Simulation summary

PtSi (platinum silicide) in Fm-3m, cubic, 12 GPa by GGA-PBE => atomic volume 15.1 Å³ per atom; vs measured: PtSi (Pnma) at ambient pressure: volume 14.79 Å³/atom (diffraction)